HfTaW4 (Cmmm) was studied in LAK, where its calculated E_gap equals 0.00 eV. Within HSE12s, CoNiZnSn (I-4m2) (on the lattice of CoNiZnGe) is found to have a near-Fermi-level density of states (DOS, window half-width ≈ 0.2 eV) of 0.181 states/eV per atom, a spin polarisation near the Fermi level of -1.38 % and a max. atomic spin moment ms of 1.733 μ_B. Experiment gives CuBr (F-43m) a highest zone-centre phonon of 135 cm⁻¹ (77 K, inelastic neutron scattering). Within LDA, zinc-blende cuprous bromide (remark: without LO-TO splitting) is found to have a top zone-centre optical mode of 160 cm⁻¹. Within r2SCAN, PtRhCu6 (P4/mmm) is found to have a near-Fermi-level density of states (DOS, window half-width ≈ 0.2 eV) of 0.648 states/eV per atom. BeNa2I3Br (Cm) was studied in mTASK, where its hole eff. mass (directional harmonic avg.) equals 1.370 m_0. Hf2TiSe3Te3 (P3m1) (under uniaxial strain of +4.5% in the [11-20] direction, other dimensions fixed) was studied in r2SCAN+D3(BJ)+SOC, where its near-Fermi-level density of states (DOS, window half-width ≈ 0.2 eV) equals 0.212 states/eV per atom. TiV3C4 (Pmm2) was studied in PBEsol, where its V/N equals 11.5 Å³/atom. HfZr2N (C2) (-1% uniaxial strain along [100]) was studied in MACE-MPA-0 (machine-learned potential), where its V/N equals 17.9 Å³/atom. SrGeAs2O8 (C2/m) was studied in HSE06, where its isotropic aggregate VS equals 3.292 km s⁻¹ and its Debye temperature derived from elastic moduli equals 457.4 K. Within HSE06, Cu2MnSnOSe3 (Cm) is found to have a formation energy per atom of -0.65 eV per atom. Sc3AlAsS3 (Immm) was studied in optB86b-vdW (remark: doubtful: it includes the strain energy of another functional's geometry), where its mixing energy relative to Sc4AsS3 and Al4AsS3 in the I4/mmm structure equals 38.07 meV atom⁻¹. HgZn3Se2Te2 (R3m) (-1% uniaxial deformation along [1-100]) was studied in PBEsol (remark: without LO-TO splitting), where its top zone-centre optical mode equals 220 cm⁻¹. SrMg7O8 (P3m1) was studied in MACE-MPA-0+D3(BJ) (machine-learned potential), where its Voigt–Reuss–Hill shear modulus equals 34.74 GPa, its VRH-averaged elastic modulus E equals 94.00 GPa, its c11 equals 155.8 GPa, its c12 equals 97.68 GPa, its c13 equals 78.68 GPa and its c33 equals 142.6 GPa. Within r2SCAN, SrZn (Cmcm) is found to have an electron-phonon resistivity at 300 K of 31.9 μΩ·cm. NaIn3P2S2 (P-4m2) was studied in PBEsol (remark: doubtful), where its ε∞ (isotropic average) equals 7.168 and its directionally averaged long-wavelength refractive index equals 2.677. BaPdAsO6 (P312) was studied in HSE06, where its lowest optical phonon frequency at Γ (imaginary shown as negative) equals 84.16 cm⁻¹. Within PET-OMat-S (machine-learned potential), Rh5Co (P4/mmm) (P = 1.5 GPa) is found to have a largest normal-mode wavenumber at the simulation cell's Brillouin-zone center of 243.8 cm⁻¹. Within r2SCAN, GaBP2 (P-4m2) (P = 2 GPa) is found to have a V/N of 15.4 Å³/atom. YFeSi (P4/nmm) was studied in r2SCAN, where its V/N equals 17.6 Å³/atom. Within PET-OMat-S (machine-learned potential), In2S2Te (Cc) is found to have a V/N of 32.4 Å³/atom. Within rev-vdW-DF2, Hf3Te2 (I4/mmm) is found to have a formation energy per atom of -0.60 eV per atom. Within BEEF-vdW, Ba2AgAs (Fm-3m) is found to have a compression modulus of 30 GPa. Within HSE06, LiHg2BSe4 (I-4) (+3% biaxial strain in (001), no Poisson relaxation) is found to have a lowest optical phonon frequency at Γ (imaginary shown as negative) of 32.01 cm⁻¹. InGaAl4N3P3 (Cm) (under uniaxial strain of +3% in the [100] direction, other dimensions fixed) was studied in r2SCAN+D4, where its E(ε) − E(0) equals 9.217 meV atom⁻¹ and its uniaxial stress σ (positive in tension) equals 6.176 GPa. Within DD-r2SCANH, Cd2Zn2SeTe3 (Cm) (lattice parameters set to Mg2Zn2SeTe3 values) is found to have a calculated minimum direct energy gap of 1.818 eV. Sr2TaNbF14 (Pm) (-0.75% biaxial strain in the (001) plane) was studied in r2SCANh, where its calculated E_gap equals 6.49 eV. Within rVV10, PSCl (P3m1) is found to have a V/N of 21.0 Å³/atom. Within r2SCAN+D3(BJ)-ATM, KNaGe2H6 (Pm) is found to have a V/N of 14.8 Å³/atom. Nb2CdCl6 (C2/m) was studied in rVV10, where its V/N equals 22.3 Å³/atom. When unstrained ZnTe (F-43m) is measured, the volume is 28.08 Å³/atom (diffraction). Within PBEsol, zinc telluride (ZnTe) (+1.6% uniaxial deformation along [111]) is found to have a V/N of 28.2 Å³/atom. CaAuF5 (P-1) (+1% biaxial strain in the (001) plane, other dimensions held) was studied in r2SCAN (remark: without LO-TO splitting), where its top zone-centre optical mode equals 604 cm⁻¹. Within r2SCAN+rVV10, Au2CdI4 (I-42m) is found to have a formation energy per atom of -0.43 eV per atom.